We ran DFT-PBEsol on GePSbZn (I212121) and found that its volume per atom is 23.6 Å3/atom.
Experiment gives GeHfS (P4/nmm) a volume of 17.25 Å³/atom (diffraction). We ran PET-OMAD-S (machine-learned potential) on GeHfS (P4/nmm) and found that its volume per atom is 16.9 Å3/atom.
We ran PET-MAD-S 1.6 (machine-learned potential) on Rb2InBiBrCl5 (P1) and found that its volume per atom is 35.6 Å3/atom.
When LaYAgAl (P4mm) is calculated with DFT-PBEsol, the volume per atom is 24.6 Å3/atom.
When AsPdY (Pnma) is calculated with PET-OMAD-S (machine-learned potential), the volume per atom is 18.7 Å3/atom.
Experimentally, CrPt3 (Pm-3m) has a volume of 14.52 Å³/atom (diffraction). We ran MACE-MPA-0 (machine-learned potential) on CrPt3 (P63/mmc) and found that its volume per atom is 15.0 Å3/atom.
We ran DFT (r2SCAN) on Nb3MoNi2Cu2 (P4mm) and found that its volume per atom is 14.4 Å3/atom.
We ran PET-OMAD-S+D3(BJ) (machine-learned potential) on Al3Ga3In2S4Te4 (Cm) and found that its volume per atom is 24.8 Å3/atom.
When SeTeZr2 (Pmc21) is calculated with DFT-PBEsol, the volume per atom is 22.0 Å3/atom.
When Ca5LiSnZn5 (Imm2) is calculated with DFT (r2SCAN), the volume per atom is 23.3 Å3/atom.
We ran DFT (r2SCAN) on Ga5P3As2 (Cm) and found that its volume per atom is 21.2 Å3/atom.
When KNa2YBr3Cl3 (P1) is calculated with PET-MAD-S 1.6 (machine-learned potential), the volume per atom is 30.8 Å3/atom.
We ran vdW-DF-cx on Sr6AlInO2 (Fm-3m) and found that its volume per atom is 27.2 Å3/atom.
When Co2Fe7 (P-3m1) is calculated with r2SCAN+rVV10, the volume per atom is 11.4 Å3/atom.
We ran DFT (r2SCAN) on HfN6Zr5 (P-62m) and found that its volume per atom is 13.2 Å3/atom.
We ran DFT-PBEsol on CaHgO2 (P63/mmc) and found that its volume per atom is 17.0 Å3/atom.
When Hf3S2Se10Zr3 (Cm) is calculated with rev-vdW-DF2, the volume per atom is 24.6 Å3/atom.
When HfS3SeZr (C2/m) is calculated with r2SCAN+D3(BJ), the volume per atom is 23.3 Å3/atom.
When AlLuSeTe3Zn (P1) is calculated with SevenNet-l3i5 (machine-learned potential), the volume per atom is 33.1 Å3/atom.
We ran vdW-DF-C09 on Tl2TaCl6 (P-3m1) and found that its volume per atom is 25.4 Å3/atom.
We ran MACE-MPA-0 (machine-learned potential) on Sc2TaNbO8 (P2) and found that its volume per atom is 12.0 Å3/atom.
We ran DFT (r2SCAN) on C8MoNb2Ta5 (Pm) and found that its volume per atom is 11.4 Å3/atom.
When SnTe5 (Cmcm) is calculated with rev-vdW-DF2, the volume per atom is 33.9 Å3/atom.
When Hf4N2O3 (C2/m) is calculated with DFT (r2SCAN), the volume per atom is 12.1 Å3/atom.